- KSb2 (potassium antimonide) (C2/m): r²SCAN+rVV10 formation energy -0.38 eV per atom
- SnC2O4 (C2/c): r²SCAN+rVV10 with independent particles and HSE06's gap, where absorption reaches 1 per μm photon energy at which absorption reaches 1 per μm 3.84 eV
- K2NbO3(OH) (Cm): DFT-r2SCAN density 3.63 g/cm³, energy above competing phases 5 meV/atom, cohesive energy 5.00 eV/atom
- LuNiGa5 (P4/mmm): DFT-r2SCAN magnetic moment 0.00 μB per atom
- CdGeP2 chalcopyrite: DFT-HSE06 magnetic moment 0.00 μB per atom
- cubic BaZrO3: DFT-PBEsol (remark: without LO-TO splitting) highest zone-center phonon 502 cm⁻¹; vs expt.: highest zone-centre phonon = 520 cm⁻¹ (cubic perovskite, ceramic, IR spectroscopy)
- SnO (tin oxide) (Fm-3): DFT-HSE06 theoretical band gap 3.34 eV; vs expt.: SnO (P4/nmm): band gap = 0.7 eV (indirect, approximate)
- Ba3SbI3 (Pmmm): r²SCAN+rVV10 theoretical least direct gap 1.33 eV
- defect chalcopyrite ZnAl2Se4, temperature: 300, bands: hse06, carriers: holes, doping: 19: phonons at Γ and the response to a field (r²SCAN) static permittivity, as AMSET was given it 8.3, polar phonon's effective energy 35 meV
- YPdGe (yttrium palladium germanide) (Imm2): DFT-r2SCAN magnetic moment 0.00 μB per atom
- Ba2Pd (Pnma): DFT-r2SCAN spin polarisation of the current, negative for the minority spin 0.0 %, lowest plasma frequency of any direction 1.48 eV, highest plasma frequency of any direction 2.54 eV, resistivity times mean free path 34.4 10⁻¹⁶ Ω m², resistivity times mean free path, along the best axis 26.5 10⁻¹⁶ Ω m², resistivity times mean free path, along the worst axis 63.9 10⁻¹⁶ Ω m²
- Zr-Cu-Zn compound ZrCu2Zn (Fm-3m): DFT-PBEsol logarithmic mean energy of the phonons that couple 10.9 meV, product of λ and the phonons' mean square energy 73 meV²
- Th2Rh (I4/mcm): r²SCAN+rVV10 magnetic moment 0.00 μB per atom
- Y3PS3 (I4132), temperature: 300: Boltzmann equation in PET-MAD, on a structure that the potential relaxed and DFT didn't mean lattice thermal conductivity at 300 K by the Boltzmann equation in a learned potential 4.06 W/(m K), lattice thermal conductivity in its best direction at 300 K by the Boltzmann equation in a learned potential 4.06 W/(m K), lattice thermal conductivity in its worst direction at 300 K by the Boltzmann equation in a learned potential 4.06 W/(m K), ratio of the best direction's lattice thermal conductivity to the worst's at 300 K by the Boltzmann equation in a learned potential 1.00, mean lattice thermal conductivity with one isotope of each element at 300 K by the Boltzmann equation in a learned potential 4.06 W/(m K), mean width of the phonons, as a share of their frequency, at 300 K by the Boltzmann equation in a learned potential 1.0 %
- K2TaNbO6 (potassium tantalum niobium oxide) (R3m): DFT-HSE06 theoretical least direct gap 3.58 eV, theoretical band gap with spin-orbit coupling 3.52 eV; vs expt.: KTa0.5Nb0.5O3 (alloy): band gap = 3.6 eV
- ScOI (Pmmn): r²SCAN+D4 density 4.48 g/cm³, energy above competing phases 23 meV/atom
- TbPdP (terbium palladium phosphide) (P6_3/mmc): DFT-PBEsol mean linear thermal expansion at 300 K in the full quasi-harmonic approximation by PBEsol 10.3 10⁻⁶/K, share of the other modes' expansion at 300 K that stiffening modes cancel, by PBEsol 5 %
- hexagonal ZnIn2S4 (P3m1): r²SCAN+rVV10 holes' distance to the next band at their edge 0.00 eV, electrons' least distance to the next band, among the states near their edge 1.38 eV, holes' least distance to the next band, among the states near their edge 0.00 eV, mean mass of the heavier carrier 0.83 mₑ, contrast between the electrons' and the holes' directions 12.4
- Ca-Ag-Cd compound Ca5Ag2Cd (I4/mcm): DFT-r2SCAN volume 30.4 Å³ per atom
- Ni2In-type BaH2: r²SCAN+rVV10 formation energy -0.65 eV per atom; vs expt.: BaH2 (Pnma): formation enthalpy = -177 kJ/mol (298 K)
- Zr6PbBi (Pm-3): DFT-r2SCAN (remark: the magnetic order is undecided) largest atomic moment 0.16 μB, magnetisation 0.12 T, size of the spin polarisation at Fermi level 7 %, lead of parallel spins over the best other order 1.7 meV per magnetic atom
- BaIn2Te (barium indium telluride) (Cmcm): r²SCAN+rVV10 volume 36.1 Å³ per atom
- K2Pd3Te4 (Fmmm): r²SCAN+rVV10 magnetic moment 0.00 μB per atom
- Li-Ca-Pt compound LiCa2Pt2 (Immm): DFT-r2SCAN density 7.64 g/cm³, energy above competing phases -26 meV/atom, cohesive energy 4.31 eV/atom, states at Fermi level 0.31 per eV per atom
- KBa4Nb3S12 (potassium barium niobium sulfide) (P2_1): r²SCAN+rVV10 density 3.30 g/cm³, cohesive energy 5.04 eV/atom
- Ti-Ta-Mo compound Ti2TaMo4 (R-3m): DFT-PBEsol formation energy -0.16 eV per atom
- LiSrGa (P-6m2): DFT-PBE magnetic moment 0.00 μB per atom
- PrPd5Al2 (I4/mmm): DFT-r2SCAN phonon-limited resistivity at 300 K along the best direction 10.30 μΩ cm, ratio of the highest to the lowest resistivity by direction 1.65, phonon-limited resistivity at 77 K by Ziman's formula in r2SCAN 2.01 μΩ cm, rise of the phonon-limited resistivity with temperature at 300 K in r2SCAN 0.362 % per K, Drude lifetime of the electrons at 300 K in r2SCAN 25.9 fs, plasma energy in r2SCAN 3.99 eV
- GaAl2AsSe3 (Cm), gap: HSE06, wavelength: 589, thickness: 500: an independent-particle absorption spectrum with spin-orbit coupling (r²SCAN, with HSE06's shift) theoretical height of the onset of absorption above the band gap with spin-orbit coupling 0.58 eV, refractive index at 589 nm with spin-orbit coupling 2.77, birefringence at 589 nm with spin-orbit coupling 0.069
- La-Ac-Tl-In compound La4Ac2TlIn (P4/mmm): r²SCAN+rVV10 volume 33.8 Å³ per atom
- LiGeAsTe3 (P3m1): r²SCAN+rVV10 volume 25.7 Å³ per atom
- Na2PbF6 (sodium lead fluoride) (P-31m): DFT-r2SCAN electronic permittivity 2.14, lowest optical vibration at Γ 76 cm⁻¹, highest vibration at Γ, with the longitudinal shift 533 cm⁻¹